Simulation summary

compound & symmetry & system & method & remark & cell volume per atom [Å³/atom] & observed \\
\hline
Si3C2Sn & P3m1 & at 12 GPa & CHGNet 0.3.0 (machine-learned potential) & doubtful: it relaxed to a cell whose proportions differ from the given one's by over 8% & 13.9 & - \\
Ni$_6$FeIr & P-3m1 & - & MACE-MPA-0 (machine-learned potential) & - & 11.6 & - \\
HfVMo$_2$N$_2$ & Amm2 & - & DFT (r2SCAN) & - & 12.6 & - \\
copper germanide & Pm-3m & - & DFT (r2SCAN) & - & 12.4 & - \\
Li$_2$HgGeS$_2$Se$_2$ & Fmm2 & - & DFT (PBEsol) & - & 22.4 & - \\
ordered Nb$_2$WSi$_{1.5}$Ge$_{0.5}$ & Amm2 & - & PET-MAD-S 1.6 (machine-learned potential) & - & 15.4 & - \\
CrNi$_2$Ga & Pm-3m & - & MACE-MPA-0 (machine-learned potential) & not the ground state & 12.4 & - \\
LiYbS2 & R-3m & - & HSEsol & - & 18.8 & - \\
MgZrPd$_2$ & Cmmm & +4.5% biaxial strain parallel to (100) & DFT (r2SCAN) & doubtful & 17.9 & - \\
Mo2WSnS8 & Amm2 & - & rVV10 & - & 20.1 & - \\
Sr3SnSe & Pm-3m & - & PET-MAD-S 1.6 (machine-learned potential) & - & 39.1 & - \\
cubic LuCu$_5$ & - & - & r2SCAN+SOC & - & 13.7 & - \\
BaPd$_2$Sb$_2$ & I4/mmm & +1.2% [100] uniaxial strain & DFT (LDA) & - & 23.9 & - \\
C$_{16}$H$_{10}$HgN$_4$O$_2$ & P-1 & at 4.5 gigapascals & rVV10 & - & 8.8 & C16H10HgN4O2 (P-1) at ambient pressure: volume = 10.44 Å³/atom (85 K, diffraction) \\
Cs$_3$SbBr$_6$ & Fm-3m & - & r2SCAN+D4 & - & 46.0 & - \\
ZnAl$_2$S$_2$TeSe & P1 & - & DFT (PBEsol) & - & 23.6 & - \\
Zn$_5$In$_2$S$_8$ & I-4m2 & +0.8% [110] uniaxial strain & hybrid DFT (HSE06) & - & 22.0 & - \\
BaHfN$_2$O$_8$ & P-3 & - & DFT (PBEsol) & - & 12.2 & - \\
TiNbMo$_3$Al$_3$ & Pmm2 & - & DFT (PBEsol) & - & 15.5 & - \\
YCoIn$_5$ & P4/mmm & - & DFT (r2SCAN) & - & 22.0 & - \\
Ca$_2$PbI$_6$ & P-31m & - & DFT (LDA) & - & 37.7 & - \\
Cu$_2$Al$_5$ & R-3m & -1.6% biaxial strain parallel to (0001) & DFT (r2SCAN) & - & 14.1 & - \\
Co$_2$Pd$_2$Si & Cmmm & - & PET-OMat-S (machine-learned potential) & - & 13.8 & - \\
Nb$_2$TaAu$_2$ & I4/mmm & - & DFT (r2SCAN) & - & 17.7 & - \\